PBEsol predicts that Ga3AlO6 (Cm) (-1.5% uniaxial strain along [001]) has a lattice parameter a of 12.29 Å, a unit cell dimension b of 3.024 Å, a cell parameter along the c axis of 5.681 Å, a D_calc of 5.361 g/cm^3, a mean distance to the closest neighbouring atom of 1.832 Å and a shortest bond length from Ga to its first coordination sphere of 1.820 Å.
PBEsol gives cubic PbGaV₆ (Pm3̄) an atomic volume of 14 Å³/atom.
HSE06@PBE predicts that YLuSi2O7 (C2/m) has a theoretical band gap of 6.6 eV.
rev-vdW-DF2 gives BaSrRu2O6 (Imm2) a N(E) within ~0.2 eV of E_F of 0.505 states/eV per atom, a spin polarization near the Fermi level of -9.65 % and a largest on-site spin moment of 1.162 Bohr magnetons.
PBE gives hexagonal TiN (P6₃/mmc) an atomic volume of 10 Å³/atom. Measurements on TiN (Fm-3m) find a volume of 9.51 Å³/atom (diffraction).
SevenNet-0 (machine-learned potential) gives orthorhombic Sb₂S (Cmce) (under an applied pressure of 4 GPa) an atomic volume of 25 Å³/atom.
PBE gives rhombohedral ordered Sn₀.₇₅Ge₀.₂₅Te₀.₇₅Se₀.₂₅ (R3m) (-2% equibiaxial strain in (0001)) a strain-induced change in total energy of 3.937 meV per atom and an average in-plane stress (tensile positive) of -0.951 GPa.
r²SCAN+D3(BJ)-ATM predicts that orthorhombic ReW₃S₈ (Pmm2) (uniaxial strain ε = +1.2% along [001]) has an atomic volume of 18 Å³/atom.
PBEsol gives monoclinic CdZn₄MgSe₆ (C2) a ΔH_f of -0.7 eV/atom.
PBE gives Nb3MoCo8 (P-4m2) (at 12 GPa) a change in cell volume of -4.707 %.
LDA (VWN) predicts that a sheet of Ge2SSe has a directionally averaged hole effective mass (harmonic mean) of 0.178 m0.
PBE+D3(BJ) predicts that cubic BiLi₃ has an atomic volume of 18 Å³/atom.
rSCAN gives rhombohedral ordered Hf₀.₅Zr₀.₅O₂ (R3̄m) an atomic volume of 11 Å³/atom.
PET-OMat-S (machine-learned potential) predicts that monoclinic ordered Zr₀.₂₅Ti₀.₇₅Si₀.₇₅Ge₀.₂₅ (Pm) (biaxially strained by -2.25% in the (001) plane, cell otherwise fixed) has a strain-induced change in total energy of 17.82 meV per atom and an average in-plane stress (tensile positive) of -8.331 GPa.
PBE gives trigonal Al₂NP (P3m1) an elastic stiffness constant C44 of 51.90 GPa.
PBEsol predicts that rhombohedral MnAuS₂ (R3̄m) has a N(E) within ~0.4 eV of E_F of 0.374 states/eV per atom and a largest on-site spin moment of 1.868 Bohr magnetons.
vdW-DF predicts that monoclinic Bi₂Zn₂Li₃ (C2/m) has a ΔH_f of -0.3 eV/atom.
PBE gives WC-type NbN an atomic volume of 11 Å³/atom. When it is measured, the volume is 10.44 Å³/atom (diffraction).
GLLB-SC gives monoclinic Ga₃PAs₂ (Cm) (uniaxial strain ε = +2.4% along [001]) a theoretical band gap of 1.0 eV.
PBE predicts that α-Si₃N₄ (+2.4% equibiaxial strain in (0001)) has an atomic volume of 11 Å³/atom. Experiment gives unstrained Si3N4 (P31c) a volume of 10.49 Å³/atom (diffraction).
PBEsol predicts that monoclinic MgSiO₃ (C2/m) (-1% equibiaxial strain in (001)) has a strain-induced change in total energy of 1.825 meV per atom and an average in-plane stress (tensile positive) of -2.981 GPa.
PET-OMat-S (machine-learned potential) gives trigonal ordered W₀.₅Mo₀.₅N (P3m1) (-2.4% equibiaxial strain in (0001)) an atomic volume of 10 Å³/atom.
PBEsol gives orthorhombic Re₃WB₈ (Imm2) (-1.2% equibiaxial strain in (001)) a N(E) within ~0.4 eV of E_F of 0.254 states/eV per atom, a strain-induced change in total energy of 7.604 meV per atom and an average in-plane stress (tensile positive) of -10.98 GPa.
Stillinger-Weber (force field) gives trigonal ordered Hg₀.₅Zn₀.₅Se (P3m1) an elastic stiffness constant C44 of 17.40 GPa, a ν_VRH of 0.331, a polycrystalline longitudinal sound velocity of 3.573 km s⁻¹, a polycrystalline shear wave velocity of 1.797 km s⁻¹ and a Debye temperature derived from elastic moduli of 204.4 K.